PBEsol run on cubic diamond (C) finished: calculated minimum direct energy gap = 5.532 eV [observed: smallest direct gap = 7.3 eV (diamond, Γ25'v to Γ15c)]
HSE06@PBE run on ZnMgNBr (R3m), at 1 gigapascals finished: calculated minimum direct energy gap = 2.573 eV
HSE06@PBE run on Ge5SnN8 (F-43m) finished: calculated minimum direct energy gap = 2.580 eV
HSE06+D3(BJ) run on SiO2 (P6422) finished: calculated minimum direct energy gap = 7.693 eV [observed: SiO2 (P42/mnm): optical gap = 8.75 eV (single crystal, 290 K, optical absorption threshold)]
r2SCAN+rVV10 run on Mg2NF (P-3m1) finished: calculated minimum direct energy gap = 0.691 eV
PBE run on TiZr6GeO16 (C2) finished: calculated minimum direct energy gap = 3.594 eV
HSE06@PBE run on MoWS2Se2, 2D sheet, +2.25% equibiaxial in-plane strain finished: calculated minimum direct energy gap = 1.936 eV
GLLB-SC run on ZnMgO2 (P3m1), +1% isotropic strain within the (10-10) plane finished: calculated minimum direct energy gap = 3.792 eV [observed: ZnMgO2 (alloy, P63mc): band gap = 4.5 eV (film)]
r2SCAN+rVV10 run on Mo2W2SSe7 (Cm) finished: calculated minimum direct energy gap = 1.362 eV
PBEsol0 run on Zn2CaP2 (P-3m1) finished: calculated minimum direct energy gap = 2.393 eV
HSE06@PBE run on Bi2PbSe4, 2D sheet finished: calculated minimum direct energy gap = 1.543 eV
HSE06@PBE run on Al5YN6 (P3m1), +3% isotropic strain within the (11-20) plane finished: calculated minimum direct energy gap = 3.840 eV
HSE06 run on Ge2HfTiO6 (Amm2), on the lattice of Sn2HfTiO6 finished: calculated minimum direct energy gap = 3.671 eV
HSE06 run on γ-AgI, initially cubic ZB finished: calculated minimum direct energy gap = 2.049 eV [observed: band gap = 2.8 eV (zincblende)]
HSE06@PBE run on Sn2CO6 (C222) finished: calculated minimum direct energy gap = 3.370 eV
HSE06 run on CaZnO2 (P3m1), -4.5% biaxial strain in the (11-20) plane, other dimensions held finished: calculated minimum direct energy gap = 3.494 eV
WC run on Cu2GaAlO4 (P-3m1), -3% biaxial strain in the (0001) plane finished: calculated minimum direct energy gap = 2.213 eV
HSE06 run on TaYBr7Cl (P1) finished: calculated minimum direct energy gap = 2.451 eV
rev-vdW-DF2 run on CdZnCl4, sheet finished: calculated minimum direct energy gap = 3.966 eV
PBEsol run on AgLiSe (P4/nmm), +1% isotropic strain within the (001) plane (remark: doubtful: the gap is so narrow that the bands may be crossed or inverted) finished: calculated minimum direct energy gap = 0.718 eV
HSE06@PBE run on GeSn5N8 (F-43m), uniaxial [001] strain of +3% finished: calculated minimum direct energy gap = 1.202 eV
PBE0 run on Ge2In2O5 (P-3m1) finished: calculated minimum direct energy gap = 1.891 eV
GLLB-SC run on B4 MgO, +1.12% shear deformation between [1-100] and [11-20] finished: calculated minimum direct energy gap = 6.932 eV [observed: unstrained MgO (rock salt, Fm-3m): band gap = 7.7 eV]
LAK run on CdPbS2 (Cm), at 1 gigapascals finished: calculated minimum direct energy gap = 1.864 eV